{"compound": "Mg3Zn2O5", "space_group": "C2/m", "system": "-1.6% biaxial strain in the (001) plane", "method": "rigid-ion Morse (force field)", "volume [Å³/atom]": 9.1}
{"compound": "Al1 In1", "space_group": "P4/mmm, no. 123", "method": "PBE", "lattice constant a [Å]": 3.262, "lattice constant c [Å]": 4.169, "density [g/cm³]": 5.307, "mean distance to the nearest neighbour [Å]": 3.109}
{"compound": "gallium(III) nitride", "method": "LDA", "volume [Å³/atom]": 11.1, "lab value": "volume 11.52 Å³/atom (diffraction)"}
{"compound": "Al12 Cr1 Mo1 Ti2", "space_group": "P4/mmm, no. 123", "method": "PET-OMat-S (machine-learned potential)", "elastic constant C44 [GPa]": 90.21, "Poisson's ratio (Hill average)": 0.204, "longitudinal speed of sound in a polycrystal [km/s]": 7.497, "transverse speed of sound in a polycrystal [km/s]": 4.573, "elastic Debye temperature [K]": 606.3}
{"compound": "NiFe", "space_group": "P2/m", "method": "MACE-MPA-0 (machine-learned potential)", "volume [Å³/atom]": 11.4, "lab value": "NiFe (P4/mmm): volume 11.49 Å³/atom (diffraction)"}
{"compound": "Cd1 H2 O4 Sn1", "space_group": "P2/m, no. 10", "system": "on the lattice of H2CdGeO4", "method": "PBEsol", "computed smallest direct gap [eV]": 1.637}
{"compound": "gallium(II) selenide", "system": "atomically thin sheet, +1.6% uniaxial strain along a shortest lattice vector", "method": "HSEsol", "electron affinity [eV]": 3.55}
{"compound": "Hf1 O8 Si3", "space_group": "P3, no. 143", "system": "at 1.5 GPa", "method": "PBE", "computed band gap [eV]": 5.20}
{"compound": "C1 Ti1 W1", "space_group": "P3m1, no. 156", "method": "SevenNet-0 (machine-learned potential)", "bulk modulus [GPa]": 224}
{"compound": "Al4 S1 Se3", "system": "atomically thin sheet", "method": "PBE", "electron affinity [eV]": 3.91}
{"compound": "Au2 Cu1 Ge3", "space_group": "P-3m1, no. 164", "method": "SevenNet-l3i5 (machine-learned potential)", "remark": "without LO-TO splitting", "top optical phonon [cm-1]": 202}
{"compound": "Sc5YN6", "space_group": "C2/m", "system": "+3% uniaxial strain along [100], other dimensions held", "method": "PBEsol", "computed band gap [eV]": 0.00}
{"compound": "Au1 Cu2 Zr1", "space_group": "Fm-3m, no. 225", "method": "PBE+SOC", "computed band gap [eV]": 0.00}
{"compound": "Cd1 Te2 Zn1", "space_group": "P-4m2, no. 115", "method": "r2SCAN", "volume [Å³/atom]": 31.5}
{"compound": "hafnium mononitride", "space_group": "P6_3/mmc, no. 194", "system": "+3.6% uniaxial strain along [0001]", "method": "PBE", "remark": "doubtful", "mean Fermi velocity [10⁵ m/s]": 5.066}
{"compound": "Si1 Sn1", "space_group": "P6_3mc, no. 186", "method": "PBE", "computed band gap [eV]": 0.35}